CsLa2CuSe4 (Cmcm) by r2SCAN+rVV10 => volume 29.9 Å³/atom [measured: volume 29.83 Å³/atom (diffraction)]
YPd6Sn (Fm-3m) by r2SCAN => computed band gap 0.00 eV